First-principles data

Calculations on a (100) slab of orthorhombic magnesium silicon nitride (film thickness 13.2 Å) with HSE06@PBE yield an electron affinity χ of 2.16 eV. With DFT (PBEsol), we obtain for LuInScAlO6 (space group R3) an elastic constant C44 of 75.24 GPa, a highest Γ-point phonon frequency of the simulation cell of 631.7 cm⁻¹, a mixing enthalpy with respect to R3 Lu2ScAlO6 and R3 In2ScAlO6 of -0.078 meV per atom, a polycrystalline Poisson's ratio ν (Hill average) of 0.311, an aggregate compressional wave velocity VP of 6.465 km s⁻¹ and a polycrystalline transverse sound velocity of 3.383 km s⁻¹. With DFT (PBEsol), we obtain for a (010) slab of PtNiCu2 (space group Cm) (film thickness 7.9 Å) a mean nearest-neighbour distance of 2.470 Å, a film thickness (nucleus to nucleus) of 6.507 Å and a shortest interatomic distance of 2.408 Å. Calculations on a (100) slab of TiIrO4 (~10 Å thick ({110} of the parent tetragonal lattice), outermost O replaced by S) with DFT-LDA yield an electronic density of states near the Fermi level (within about 0.2 eV) of 0.608 states/eV per atom. Calculations on magnesium metagermanate (space group R32) with MACE-MPA-0 (machine-learned potential) yield a volume of 10.0 A^3/atom. Measurements on MgGeO3 (C2/c) find a volume of 10.88 Å³/atom (293 K, diffraction). With PBE+D3(BJ), we obtain for a nanosheet of Hf2TiSe3Te3 (space group Cm) (1L nanosheet) an electronic density of states near the Fermi level (within about 0.2 eV) of 0.259 states/eV per atom. With PET-OMAD-S (machine-learned potential), we obtain for a (10-10) slab of AuCuGe2 (space group P-3m1) (film thickness 3.4 Å) a surface energy σ of 0.68 J m⁻². Calculations on a neutral vacant oxygen site (site 2 of 12) in Li4Nb3Mn3Te2O16 (space group Cm) (28-atom host supercell) with r2SCAN+rVV10 (remark: not the ground state; doubtful: the moment doesn't fit the electron count, so bands are partly filled on this k-mesh) yield a M_tot per cell of 14.5 μ_B and a largest atomic spin magnetic moment of 4.103 μ_B. With DFT (PBE), we obtain for a (010) slab of YScInN3 (space group Imm2) (film thickness 9.5 Å) an E_vac − E_VBM of 3.88 eV. Calculations on VMo3Co4Si4 (space group P-43m) with DFT (PBE) (remark: doubtful) yield an electronic density of states near the Fermi level (within about 0.4 eV) of 0.915 states/eV per atom and a spin polarization around the Fermi energy of 32.59 %. Calculations on Cs4TeSe5 (space group Cm) with MACE-MPA-0 (machine-learned potential) yield a polycrystalline transverse sound velocity of 1.154 km s⁻¹ and a θD from the mean sound velocity of 110.5 K. With PBEsol+D3(BJ), we obtain for a sheet of H2CdO2 (space group P-3m1) (1 layer) (remark: doubtful) an orientationally averaged effective hole mass (harmonic average) of 1.246 mₑ. With PBE+D3(BJ), we obtain for a nanosheet of Sb4Ga2Se6Te3 (space group Cm) (1L nanosheet) (remark: doubtful) an electron affinity χ of 4.06 eV. With PET-OMAD-S (machine-learned potential), we obtain for a (001) slab of MoAlB MAB phase (space group Cmcm) (film thickness 4.6 Å) a surface energy σ of 2.83 J m⁻². With DFT (PBE), we obtain for a (001) slab of tin monocarbide (space group Fm-3m) (film thickness 9.5 Å) a work function of 4.10 eV. With DFT (PBEsol), we obtain for Sc2AlRu (space group P4/mmm) a bulk elastic modulus of 118 GPa.